Formula, Space group, Theory, Result, lab value
Fe3Se4 (triiron tetraselenide), "Fd-3m, #227", r2SCAN, formation energy per atom -0.36 eV per atom, "Fe3Se4 (C2/m): formation enthalpy = -235 kJ/mol (give or take 0.044, at 298 K)"
V2Mo2O11, "P1, #1", r2SCAN+rVV10, formation energy per atom -2.26 eV per atom, -
NaLaTa2O7(101) surface, "Imma, #74", PBEsol, surface energy 1.24 J m-2, -
Lu4Sc4GaAl7O24, "P-1, #2", HSE06, total magnetic moment per atom 0.00 μ_B/atom, -